DFT results

Compound & Space group & Case & lab value & Functional & Remark & Result \\
\hline
YRu3Si2 & P6/mmm & -1% equibiaxial strain in (10-10) & - & r2SCAN meta-GGA & - & c 3.562 Å; theoretical density 7.849 g/cm^3; ⟨dNN⟩ 2.525 Å; shortest Si nearest-neighbour distance 2.392 Å; maximum distance from Si to its first-shell neighbors 2.401 Å; out-of-plane strain normal to (10-10) 1.003 % \\
TiAu4 & I4/m & uniaxial strain ε = +1% along [100] & unstrained TiAu4 (NiMo4 type, I4/m): c = 4.002 Å & r2SCAN meta-GGA & - & c 3.944 Å; theoretical density 16.34 g/cm^3; ⟨dNN⟩ 2.804 Å; shortest Ti nearest-neighbour distance 2.835 Å; maximum distance from Ti to its first-shell neighbors 2.937 Å \\
Mg2Ru3O8 & C2/m & - & - & r2SCAN meta-GGA & doubtful: two programs disagree under PBEsol & c 5.075 Å \\
scheelite-type YVO4 & I41/a & -2.4% biaxial strain in the (100) plane & unstrained YVO4 (I41/a): a = 5.04, c = 11.24 Å (powder, X-ray diffraction); unstrained YVO4 (zircon, I41/amd): density = 4.23 g/cm³ (single crystal) & HSE06 hybrid DFT & - & c 10.93 Å; theoretical density 4.925 g/cm^3; ⟨dNN⟩ 1.811 Å; shortest Y nearest-neighbour distance 2.329 Å; maximum distance from Y to its first-shell neighbors 2.353 Å; out-of-plane strain normal to (100) 2.316 % \\
palladium metaarsenate (PdAs2O6) & P-31m & +0.5% equibiaxial strain in (10-10) & unstrained PdAs2O6 (P-31m): c = 4.656 Å (5 K, neutron powder diffraction) & r2SCAN meta-GGA & - & c 4.676 Å; theoretical density 6.125 g/cm^3; ⟨dNN⟩ 1.882 Å; shortest Pd nearest-neighbour distance 2.225 Å; maximum distance from Pd to its first-shell neighbors 2.239 Å; out-of-plane strain normal to (10-10) -0.405 % \\
manganese mononitride (MnN) & I4/mmm & +1% equibiaxial strain in (100) & unstrained MnN (I4/mmm): a = 2.994, c = 4.175 Å (synchrotron powder X-ray diffraction) & DFT (PBEsol) & - & c 4.079 Å; theoretical density 6.642 g/cm^3; ⟨dNN⟩ 2.040 Å; shortest N nearest-neighbour distance 2.040 Å; maximum distance from N to its first-shell neighbors 2.056 Å; out-of-plane strain normal to (100) -0.603 % \\
Pt3NiS8 & R-3m & +1.6% equibiaxial strain in (10-10) & - & HSE06+D3 & - & c 16.90 Å; theoretical density 6.329 g/cm^3; ⟨dNN⟩ 2.307 Å; shortest S nearest-neighbour distance 2.263 Å; maximum distance from S to its first-shell neighbors 2.374 Å; out-of-plane strain normal to (10-10) -0.548 % \\
oxygen (O) & I4/mmm & 2 GPa & - & r²SCAN+D3(BJ) & doubtful & c 7.239 Å; ⟨dNN⟩ 1.219 Å; shortest O nearest-neighbour distance 1.219 Å; maximum distance from O to its first-shell neighbors 1.219 Å; relative change in volume ΔV/V0 -5.135 % \\
NpOSe & P4/nmm & uniaxial strain ε = +1.6% along [100] & unstrained NpOSe (P4/nmm): a = 3.873, c = 6.924 Å (100 K, diffraction) & DFT (PBEsol) & - & c 6.823 Å; theoretical density 10.97 g/cm^3; ⟨dNN⟩ 2.518 Å; shortest Se nearest-neighbour distance 3.008 Å; maximum distance from Se to its first-shell neighbors 3.230 Å; mean ε_trans -0.482 % \\
HgGeSe & Pmn21 & +3.6% equibiaxial strain in (001) & - & DFT (PBEsol) & doubtful & c 5.552 Å; shortest Ge nearest-neighbour distance 2.603 Å; out-of-plane strain normal to (001) -0.142 % \\
hexagonal zinc telluride & P63mc & -0.8% equibiaxial strain in (10-10) & unstrained ZnTe (F-43m): density = 5.64 g/cm³ (300 K); unstrained ZnTe (hexagonal high-temperature form, P63mc): a = 4.31, c = 7.09 Å (high-temperature form, above 430 C) & HSE06 hybrid DFT & - & c 7.071 Å; theoretical density 5.585 g/cm^3; ⟨dNN⟩ 2.649 Å; shortest Te nearest-neighbour distance 2.649 Å; maximum distance from Te to its first-shell neighbors 2.656 Å; out-of-plane strain normal to (10-10) 0.580 % \\
Pt2CoRu5Al8 & I4/mmm & -2% equibiaxial strain in (100) & - & r2SCAN meta-GGA & - & c 23.18 Å; theoretical density 9.418 g/cm^3; ⟨dNN⟩ 2.502 Å; shortest Al nearest-neighbour distance 2.469 Å; maximum distance from Al to its first-shell neighbors 3.161 Å; out-of-plane strain normal to (100) 1.340 % \\
CdPb4S5 & I4/mmm & uniaxial strain ε = -1% along [100] & - & HSE06 hybrid DFT & - & c 29.37 Å; theoretical density 7.142 g/cm^3; ⟨dNN⟩ 2.728 Å; shortest S nearest-neighbour distance 2.601 Å; maximum distance from S to its first-shell neighbors 3.294 Å; mean ε_trans 0.290 % \\
Chevrel-phase Mo3Te4 & - & -0.8% equibiaxial strain in (11-20) & unstrained Mo3Te4 (R-3): a = 10.179, c = 11.674 Å (293 K, diffraction) & r2SCAN meta-GGA & - & c 11.80 Å; theoretical density 7.221 g/cm^3; ⟨dNN⟩ 2.712 Å; shortest Te nearest-neighbour distance 2.737 Å; maximum distance from Te to its first-shell neighbors 2.898 Å; out-of-plane strain normal to (11-20) 0.775 % \\
Y2MnZrS6 & R3 & +1.6% biaxial strain in the (10-10) plane & - & HSE06 hybrid DFT & - & c 18.16 Å; theoretical density 3.675 g/cm^3; ⟨dNN⟩ 2.576 Å; shortest Zr nearest-neighbour distance 2.519 Å; maximum distance from Zr to its first-shell neighbors 2.634 Å; out-of-plane strain normal to (10-10) -1.575 % \\
CdCr2VO6 & R3 & +2% uniaxial strain along [11-20] & - & r2SCAN meta-GGA & - & c 13.70 Å; theoretical density 5.754 g/cm^3; maximum distance from O to its first-shell neighbors 2.158 Å; mean ε_trans -0.650 % \\